DFT results

| Crystal | Symmetry | Case | Theory | Remark | Result | expt. |
|---|---|---|---|---|---|---|
| CuPt-ordered GaInSb2 | - | (11-20) face, 6.7 Å slab | DFT (PBEsol) | - | mean density of states in a window of roughly ±0.2 eV centred on EF 0.075 states/eV per atom | - |
| Ga5YLa4 | P4/mmm | (101) face, 7.2 Å slab | DFT (PBEsol) | - | surface energy γ 1.14 J/m2 | - |
| FeCl4 | Cmmm | neutral native iron interstitial, Cl-rich environment, 30 atoms per supercell | MACE-MPA-0 (machine-learned potential) | doubtful: it includes the strain energy of another functional's geometry | defect formation enthalpy ΔHf -0.02 eV | - |
| Al3Fe2 | I4/mmm | - | TPSS | - | mean density of states in a window of roughly ±0.4 eV centred on EF 0.891 states/eV per atom; spin polarization ratio near the Fermi energy -13.53 %; maximum local spin moment 0.113 Bohr magnetons | - |
| Bi4Zn2Sr2CaBa | Cm | - | PET-OMat-S+D3(BJ) (machine-learned potential) | - | polycrystalline transverse sound velocity 1.529 km s⁻¹; Debye temperature ΘD from the average sound velocity 158.5 K | - |
| Ca2BiSb | R3m | (11-20) surface, 9.8 Å film | r2SCAN meta-GGA | - | surface energy γ 0.72 J/m2 | - |
| AuPd2Y2 | P4/mbm | (100) face, 7.4 Å slab | HSE06 hybrid DFT | - | workfunction 3.20 eV | - |
| SnZrS3Se | Imm2 | neutral missing tin atom, 24-atom cell, chemical potentials of the pure elements | PET-MAD-S 1.6 (machine-learned potential) | - | defect formation enthalpy ΔHf 3.52 eV | - |
| Al6Rh3Co2Ru | Pmm2 | - | MACE-MPA-0 (machine-learned potential) | - | volume 12.9 Å³/atom | - |
| NiCu3Co | Cm | - | HSE06 hybrid DFT | doubtful: the cell isn't fully relaxed | net spin moment 0.59 Bohr magnetons per atom | - |
| IrMnCrSi | - | thin (110)-oriented layer, ~8 Å thick, outermost Cr replaced by V | DFT (PBEsol) | doubtful | avg. NN distance rNN 2.477 angstrom; distance between the outermost atomic planes 6.411 angstrom; substituent–host nearest-neighbor distance in the film 2.484 angstrom | - |
| La2BiO2 | I4/mmm | Sr substituting for Bi, 1 in 5 | HSE06 hybrid DFT | - | ΔE_sub 1.11 eV | - |
| AlCuPt | - | thin (110)-oriented layer, ~8 Å thick, outermost Cu replaced by Ag | DFT-LDA | - | workfunction 4.61 eV | - |
| InRh4Ca2Sb3 | C222 | substitutional cadmium on the antimony site (5-fold site), 1-in-9 replacement | r2SCAN meta-GGA | - | mean density of states in a window of roughly ±0.4 eV centred on EF 0.544 states/eV per atom | - |
| ZnY8As3Te4 | R-3m | substitutional aluminum on the arsenic site, 1-in-6 replacement | BEEF-vdW | - | ΔE_sub 3.01 eV | - |
| Ta4Pb3CdO14 | R-3m | - | r2SCAN meta-GGA | - | electron band mass 0.94 m₀ | - |
| chalcostibite CuSbS2 | - | - | HSE06 hybrid DFT | - | computed largest energy gap near the Fermi level 1.693 eV; computed energy separation between the highest filled and lowest empty states 1.693 eV | band gap = 1.5 eV (approximate) |
| LiMnCl3 | R-3 | - | r2SCAN+rVV10 | doubtful | electron band mass 3.13 m₀ | - |
| orthorhombic LaYO3 | Pnma | - | DFT (PBEsol) | - | volumetric mass density 6.133 g/cm^3; avg. NN distance rNN 2.261 angstrom; unit-cell parameter a 6.041 angstrom; unit-cell parameter b 8.467 angstrom; c-axis lattice parameter 5.840 angstrom; average distance d_avg from Y to the 6 nearest atoms 2.250 angstrom | a = 6.086, b = 8.511, c = 5.89 Å (powder, diffraction, on the paper's own axes) |
| In5Rh2 | C2/m | (001) face, 14.3 Å slab | r2SCAN meta-GGA | - | surface energy γ 0.97 J/m2 | - |
| CuSc3 | Immm | (010) face, 7.1 Å slab | DFT-LDA | - | mean density of states in a window of roughly ±0.2 eV centred on EF 1.949 states/eV per atom | - |
| VMgGe | P4/nmm | (100) face, 5.7 Å slab | MACE-MPA-0 (machine-learned potential) | - | surface energy γ 1.35 J/m2 | - |
| Cr5Ba5O14 | P-3m1 | substitutional arsenic on the oxygen site (2-fold site), 1-in-14 replacement | r2SCAN+rVV10 | not the ground state | net spin magnetic moment per cell 11 Bohr magnetons; maximum local spin moment 2.500 Bohr magnetons | - |
| Ag2InNiF8 | P2/m | - | HSE06 hybrid DFT | - | maximum local spin moment 1.708 Bohr magnetons | - |
| H2MnP2O7 | C2/c | substitutional germanium on the phosphorus site, 1-in-8 replacement | DD-r2SCANH | doubtful | computed largest energy gap near the Fermi level 3.632 eV | - |
| Sn3BaO4 | P-62c | - | r2SCAN meta-GGA | - | computed largest energy gap near the Fermi level 2.180 eV; computed energy separation between the highest filled and lowest empty states 2.180 eV | - |
| RuY3O7 | C2221 | substitutional zirconium on the yttrium site (6-fold site), 1-in-12 replacement | MACE-MPA-0 (machine-learned potential) | not the ground state | ΔE_sub -0.36 eV | - |
| PdSi3P2 | P1 | - | r2SCAN meta-GGA | - | unit-cell parameter a 4.847 angstrom; unit-cell parameter b 5.541 angstrom; c-axis lattice parameter 8.094 angstrom | - |
| NbW2TiO8 | - | thin (010)-oriented layer, approximately 10 Å thick, indexed in the ordered unit cell, with S on the outermost O sites | DFT (PBEsol) | - | workfunction 4.86 eV | - |
| SnPb3Se3Te | P4mm | - | HSE06 hybrid DFT | doubtful: the k-points may have missed a band edge, or a crossing of bands | computed energy separation between the highest filled and lowest empty states 0.138 eV | - |
| InLa2Ge2 | P4/mbm | substitutional gallium on the indium site, 1-in-6 replacement | DFT (PBEsol) | - | mean density of states in a window of roughly ±0.4 eV centred on EF 0.472 states/eV per atom | - |
| Nb5Si3 | I4/mcm | substitutional gold on the niobium site (11-fold site), with 5% gold | HSE06 hybrid DFT | - | mean density of states in a window of roughly ±0.4 eV centred on EF 0.317 states/eV per atom | - |